First-principles data

Experimentally, In0.25Ga0.75As (alloy, F-43m) has a band gap of 1.18 eV (film, strained on GaAs, optical measurement). When As4 Ga3 In1 (Pmm2) is calculated with DD-RSH-CAM, the calculated largest energy gap near the Fermi level is 0.972 eV and the calculated HOMO-LUMO gap is 0.972 eV.
When a P atom occupying a S lattice site (site 2 of 7) in Ag4 Cd1 Ge2 S7 (Cc) (1/14 substitution) is calculated with hybrid DFT (HSE06), the calculated largest energy gap near the Fermi level is 0.958 eV, the calculated HOMO-LUMO gap is 0.958 eV, the total spin magnetic moment of the cell is 1 μ_B and the largest single-site spin moment (m_max) is 0.329 μ_B.
In experiments on undoped O3 Sn1 Sr1 (Pnma), the band gap is 3.88 eV (powder, optical absorption edge). When a Ce atom occupying a Sr lattice site in O3 Sn1 Sr1 (Imma) (Ce doping level: 25%) is calculated with DFT (r2SCAN) (remark: doubtful: the moment doesn't fit the electron count, so bands are partly filled on this k-mesh), the calculated largest energy gap near the Fermi level is 2.320 eV and the calculated HOMO-LUMO gap is 0.000 eV.
We ran DD-RSH-CAM on neutral interstitial H in Ge1 Lu2 O7 Si1 (Cm) (33-site supercell) and found that its calculated largest energy gap near the Fermi level is 4.360 eV, its calculated HOMO-LUMO gap is 2.989 eV, its total spin magnetic moment of the cell is 1 μ_B and its largest single-site spin moment (m_max) is 0.198 μ_B.